According to r²SCAN, Ta2NiPdAl2 (C2/m, No. 12) has a ρ_calc of 10.99 g cm⁻³, an average nearest-neighbor distance ⟨d_NN⟩ of 2.613 Å, a unit-cell parameter a of 8.517 Å, a b-axis length of 5.068 Å, a cell parameter along the c axis of 4.969 Å and a ∠(a, c) of the conventional cell of 125.0 deg.

At the r²SCAN level, MgTiPd2 (Fm-3m, No. 225) shows a ρ_calc of 7.566 g cm⁻³, an average nearest-neighbor distance ⟨d_NN⟩ of 2.729 Å, a unit-cell parameter a of 6.301 Å and an average distance from the Ti site to its 8 nearest neighbors of 2.729 Å.

At the r²SCAN level, ScWV4 (F-43m, No. 216) shows a ρ_calc of 7.966 g cm⁻³, an average nearest-neighbor distance ⟨d_NN⟩ of 2.657 Å, a unit-cell parameter a of 7.118 Å and an average distance from the W site to its 16 nearest neighbors of 2.984 Å.

According to r²SCAN, BSbO4 (F-43m, No. 216) has a ρ_calc of 2.999 g cm⁻³, an average nearest-neighbor distance ⟨d_NN⟩ of 1.517 Å, a unit-cell parameter a of 7.579 Å and an average distance from the Sb site to its 4 nearest neighbors of 1.826 Å.

At the r²SCAN level, InBi3Sb4O12 (P1, No. 1) shows a ρ_calc of 6.792 g cm⁻³, an average nearest-neighbor distance ⟨d_NN⟩ of 2.020 Å, a b-axis length of 5.607 Å, a cell parameter along the c axis of 12.21 Å, a mean nearest-neighbour (NN) distance of bismuth for a coordination number of 5 of 2.289 Å and a mean nearest-neighbour (NN) distance of indium for a coordination number of 5 of 2.134 Å.

According to r²SCAN, LaPt2In2B (P4/mmm, No. 123) has a ρ_calc of 10.80 g cm⁻³, an average nearest-neighbor distance ⟨d_NN⟩ of 2.525 Å, a unit-cell parameter a of 4.431 Å, a cell parameter along the c axis of 6.024 Å and an average distance from the Pt site to its 2 nearest neighbors of 2.216 Å.

At the r²SCAN level, K2AgLiTeSe (I212121, No. 24) shows a ρ_calc of 3.944 g cm⁻³, an average nearest-neighbor distance ⟨d_NN⟩ of 2.980 Å, a unit-cell parameter a of 6.612 Å, a b-axis length of 6.649 Å, a cell parameter along the c axis of 15.31 Å and an average distance from the Ag site to its 4 nearest neighbors of 2.819 Å.

At the r²SCAN level, La6Zn4AlSi (I4/mmm, No. 139) shows a ρ_calc of 6.006 g cm⁻³, an average nearest-neighbor distance ⟨d_NN⟩ of 3.227 Å, a unit-cell parameter a of 5.244 Å, a cell parameter along the c axis of 23.13 Å and an average distance from the Si site to its 8 nearest neighbors of 3.253 Å.

Experiment gives unstrained C (cubic, Fd-3m) a density of 3.51 g/cm³. At the r²SCAN level, C (Fd-3m, No. 227) (+2.4% biaxial strain in the (110) plane) shows a ρ_calc of 3.372 g cm⁻³, an average nearest-neighbor distance ⟨d_NN⟩ of 1.553 Å, a distance from carbon to the closest atom in its first coordination shell of 1.553 Å, a maximum first-shell C–neighbour separation r_max of 1.580 Å and a strain component in the direction normal to (110) of -0.254 %.

At the r²SCAN level, InGa (P4/mmm) shows a ρ_calc of 6.904 g cm⁻³, an average nearest-neighbor distance ⟨d_NN⟩ of 3.104 Å, a unit-cell parameter a of 3.280 Å, a cell parameter along the c axis of 4.126 Å and an average distance from the Ga site to its 12 nearest neighbors of 3.163 Å.

In experiments on GaSe (hexagonal, layered), the density is 5.03 g/cm³. At the r²SCAN+D3(BJ) level, GaSe (P63/mmc, No. 194) shows a ρ_calc of 5.099 g cm⁻³, an average nearest-neighbor distance ⟨d_NN⟩ of 2.643 Å, a unit-cell parameter a of 4.577 Å, a cell parameter along the c axis of 5.337 Å and a d_min(Ga–any atom) of 2.643 Å.

According to HSE06, MgCd3Te2S2 (Fmm2, No. 42) has a ρ_calc of 4.792 g cm⁻³, an average nearest-neighbor distance ⟨d_NN⟩ of 2.599 Å, a unit-cell parameter a of 8.748 Å, a b-axis length of 8.763 Å, a cell parameter along the c axis of 12.31 Å and a mean nearest-neighbour (NN) distance of tellurium for a coordination number of 4 of 2.790 Å.

Experiment gives Pt7Cu (Fm-3m) a density of 19.958 g/cm³ (kitagohaite, Ca7Ge type, calculated from X-ray cell) and a = 7.789 Å (diffraction). At the r²SCAN level, Pt7Cu (Fm-3m) shows a ρ_calc of 19.95 g cm⁻³, an average nearest-neighbor distance ⟨d_NN⟩ of 2.760 Å, a unit-cell parameter a of 7.807 Å and an average distance from the Cu site to its 12 nearest neighbors of 2.760 Å.

At the r²SCAN level, LiAlSe2 (I-42d) shows a ρ_calc of 3.434 g cm⁻³, an average nearest-neighbor distance ⟨d_NN⟩ of 2.436 Å, a unit-cell parameter a of 5.870 Å, a cell parameter along the c axis of 10.77 Å and an average distance from the Al site to its 4 nearest neighbors of 2.395 Å.

At the HSE06 level, Ag2HgSiS2Se2 (Fmm2) shows a ρ_calc of 5.690 g cm⁻³, an average nearest-neighbor distance ⟨d_NN⟩ of 2.339 Å, a unit-cell parameter a of 8.007 Å, a b-axis length of 8.172 Å, a cell parameter along the c axis of 11.89 Å and an average distance from the Hg site to its 4 nearest neighbors of 2.657 Å.

When NaBeAs (Ni2In type, P63/mmc) is measured, the density is 3.16 g/cm³ (directly measured density). According to r²SCAN, NaBeAs (P-6m2) has a ρ_calc of 3.122 g cm⁻³, an average nearest-neighbor distance ⟨d_NN⟩ of 2.516 Å, a unit-cell parameter a of 3.800 Å, a cell parameter along the c axis of 4.548 Å and a d_min(Be–any atom) of 2.194 Å.

According to HSE06, Cd2PbS3 (P63mc) has a ρ_calc of 5.128 g cm⁻³, an average nearest-neighbor distance ⟨d_NN⟩ of 2.594 Å, a unit-cell parameter a of 4.214 Å, a cell parameter along the c axis of 22.24 Å and an average distance from the Pb site to its 4 nearest neighbors of 2.849 Å.

According to PBEsol, CsRbP2F8 (C2, No. 5) has a ρ_calc of 3.030 g cm⁻³, an average nearest-neighbor distance ⟨d_NN⟩ of 1.912 Å, a unit-cell parameter a of 11.61 Å, a ∠(a, c) of the conventional cell of 105.2 deg and an average distance from the P site to its 4 nearest neighbors of 1.709 Å.

At the PBEsol level, HfTi2Mg (P4/mmm, No. 123) shows a ρ_calc of 6.682 g cm⁻³, an average nearest-neighbor distance ⟨d_NN⟩ of 2.966 Å, a unit-cell parameter a of 4.217 Å, a cell parameter along the c axis of 4.173 Å and an average distance from the Mg site to its 12 nearest neighbors of 2.971 Å.

At the r²SCAN level, Ti4MoPd3 (P4/mmm, No. 123) shows a ρ_calc of 8.053 g cm⁻³, an average nearest-neighbor distance ⟨d_NN⟩ of 2.702 Å, a unit-cell parameter a of 3.239 Å, a cell parameter along the c axis of 11.93 Å and an average distance from the Mo site to its 12 nearest neighbors of 2.857 Å.

At the PBEsol level, MoNiAu2 (P4mm) shows a ρ_calc of 15.38 g cm⁻³, an average nearest-neighbor distance ⟨d_NN⟩ of 2.634 Å, a unit-cell parameter a of 2.752 Å, a cell parameter along the c axis of 7.820 Å and an average distance from the Au site to its 12 nearest neighbors of 2.829 Å.

At the r²SCAN level, K3HfZr2Te6 (Cm, No. 8) shows a ρ_calc of 5.461 g cm⁻³, an average nearest-neighbor distance ⟨d_NN⟩ of 3.057 Å, a unit-cell parameter a of 7.191 Å, a b-axis length of 12.45 Å, a cell parameter along the c axis of 8.779 Å and a ∠(a, c) of the conventional cell of 105.8 deg.

At the r²SCAN level, Tl2PdO2 (Cmc21, No. 36) shows a ρ_calc of 9.090 g cm⁻³, an average nearest-neighbor distance ⟨d_NN⟩ of 2.189 Å, a unit-cell parameter a of 3.142 Å, a b-axis length of 10.48 Å and an average distance from the Tl site to its first coordination shell of 2.623 Å.

At the PBEsol level, K2HgSnSSe3 (Cm) shows a ρ_calc of 4.571 g cm⁻³, an average nearest-neighbor distance ⟨d_NN⟩ of 2.695 Å, a unit-cell parameter a of 8.054 Å, a b-axis length of 8.398 Å, a cell parameter along the c axis of 7.430 Å and a ∠(a, c) of the conventional cell of 105.5 deg.